DFT results

ordered W₀.₇₅Mo₀.₂₅Te₀.₂₅Se₁.₇₅ in Pm, no. 6, -1.5% equibiaxial strain in (001); PBE+D3(BJ); longest distance from Se to its first shell of neighbours: 2.634 Å; strain normal to the (001) plane: 1.418 %
niobium vanadium selenide (NbV₃Se₈) in C2/m, no. 12; DFT (LDA) (remark: doubtful: it includes the strain energy of another functional's geometry); energy of formation: -0.65 eV per atom
alpha-NaMnO₂ in C2/m, no. 12; DFT-PBE (remark: not the ground state; doubtful: differences from other cells or methods may come from unequal k-meshes, smearings or other settings); largest spin moment on one atom: 3.156 μB [measured: ordered moment = 2.92 μB (for Mn)]
CdZnAsI in R3m; PET-OMAD-S (machine-learned potential) (remark: without LO-TO splitting); top optical phonon: 258 cm⁻¹
rubidium cadmium hafnium telluride (Rb₂CdHfTe₄) in P-6m2, no. 187; DFT-PBE; volume: 43.0 Å³ per atom
Ga2SeTe2 in R-3m, on the lattice of Sb2SeTe2; rev-vdW-DF2; density of states within about 0.2 eV of the Fermi level: 0.535 states/eV per atom
holmium europium tungsten boride (Ho₂EuWB₇) in Cmcm, no. 63; PBE+U; lattice constant a: 3.449 Å; lattice constant b: 16.01 Å; lattice constant c: 9.634 Å
dhcp Al; PBEsol+D3(BJ); density of states within about 0.2 eV of the Fermi level: 0.392 states/eV per atom; mean Fermi velocity: 12.79 10⁵ m/s; shear modulus (Hill average): 36.34 GPa; Young's modulus (Hill average): 96.15 GPa; elastic constant C11: 148.5 GPa; elastic constant C12: 67.16 GPa [measured: Al (Fm-3m): Young's modulus = 72 GPa (pure, soft); Al (fcc, Fm-3m): shear modulus = 26.1 GPa (polycrystal)]
manganese telluride (MnTe) in Cmc2₁, no. 36, +1.5% uniaxial strain parallel to [010]; DFT-r2SCAN; hole mass (harmonic mean over directions): 0.935 m_e; largest spin moment on one atom: 4.274 μB [measured: MnTe (hexagonal, P63/mmc): hole mass = 0.3 m_e (single crystal, 6e+18 carriers per cm³, 100 K, p-type, from thermopower and resistivity); unstrained MnTe (NiAs type, P63/mmc): ordered moment = 5 μB (for Mn)]
hafnium molybdenum telluride (HfMoTe₄), 2D form, in-plane ε_xx = ε_yy = -0.8%; DFT-r2SCAN; mean distance to the nearest neighbour: 2.778 Å; height between the outermost atoms: 3.838 Å; shortest distance from Hf to its first shell of neighbours: 2.832 Å; longest distance from Hf to its first shell of neighbours: 2.928 Å
NiBrI in R3m, no. 160, +3% equibiaxial strain in (0001); rev-vdW-DF2; largest spin moment on one atom: 1.244 μB; energy relative to the unstrained cell: 12.49 meV/atom; mean in-plane stress, positive in tension: 2.572 GPa
ordered SrTi₀.₅Zr₀.₅O₃ in P4/mmm, no. 123; DFT-r2SCAN (remark: doubtful); mean electron mass: 0.73 electron masses
Eu2MgWO6 in Fm-3m; PBE+U; largest spin moment on one atom: 6.730 μB
rock-salt MgO; DFT-r2SCAN; energy of formation: -3.04 eV per atom [measured: formation enthalpy = -601.7 kJ/mol (298 K, coarse-crystalline)]
ordered Sr₀.₅Ba₀.₅HfO₃ in P4/mmm, no. 123; DFT-PBEsol; density: 7.967 g/cm³; mean distance to the nearest neighbour: 2.229 Å; lattice constant a: 4.134 Å; lattice constant c: 8.267 Å; mean distance from the Hf site to its 6 nearest neighbours: 2.067 Å
AsGa2AlP4 in P-4m2; LAK; density of states at the Fermi level: 0.070 states/eV per atom
PtCuAl₃ intermetallic in P3m1, no. 156; EAM (force field) (remark: doubtful: it relaxed to a cell whose proportions differ from the given one's by over 8%); lowest optical phonon at the zone centre (negative if imaginary): 61.62 cm⁻¹
InGaN2 in P3m1; PW91; energy of formation: -0.11 eV per atom
B1 BaSe; DFT-PBE; mean electron mass: 0.41 electron masses
PbHfO₂S in P4/mmm, no. 123, 6 GPa; DFT (LDA); change in volume: -4.011 %
NaMnAsO₄ in Pnma, no. 62; HSEsol (remark: not the ground state); computed band gap: 2.93 eV
Zr3TiSi4 in Pm; DFT-r2SCAN; volume: 17.0 Å³ per atom
Au3InBi in P2/m, -2% biaxial strain in the (001) plane; SevenNet-l3i5 (machine-learned potential); volume: 24.0 Å³ per atom
MnFePtNi intermetallic in Pmmm, no. 47; DFT (LDA); density of states within about 0.2 eV of the Fermi level: 1.302 states/eV per atom; spin polarisation near the Fermi level: -11.43 %; largest spin moment on one atom: 2.944 μB
AgInPCl in P3m1, no. 156, +4.5% equibiaxial strain in (10-10); DFT-PBEsol; computed smallest direct gap: 0.408 eV
VCu₂Sn intermetallic in Ama2, no. 40; MACE-MPA-0 (machine-learned potential) (remark: without LO-TO splitting); top optical phonon: 215 cm⁻¹
CoFeNi₂ intermetallic in P4mm, no. 99; MEAM (force field); elastic constant C44: 89.12 GPa; Poisson's ratio (Hill average): 0.329; longitudinal speed of sound in a polycrystal: 5.820 km/s; transverse speed of sound in a polycrystal: 2.940 km/s; elastic Debye temperature: 438.2 K
ordered W₀.₂₅Mo₀.₇₅Te₂ in Pmm2, no. 25, +2% uniaxial strain parallel to [001]; rev-vdW-DF2; volume: 25.7 Å³ per atom
HfSi₃O₈ in Fmm2, no. 42; DFT-PBEsol; mean electron mass: 0.66 electron masses
magnesium cadmium nickel oxide (Mg₄CdNiO₆) in P2/m, no. 10; DFT (LDA); mean distance from the Ni site to its 6 nearest neighbours: 2.137 Å
phoenicochroite (CrPb₂O₅), +1.6% uniaxial strain parallel to [100]; DFT (LDA); energy relative to the unstrained cell: 0.935 meV/atom; uniaxial stress, positive in tension: 1.218 GPa
scandium lutetium fluoride (ScLuF₆) in P2/m, no. 10; DFT-r2SCAN; lowest optical phonon at the zone centre (negative if imaginary): -85.10 cm⁻¹; mean electronic relative permittivity: 2.492; long-wavelength refractive index (mean over directions): 1.579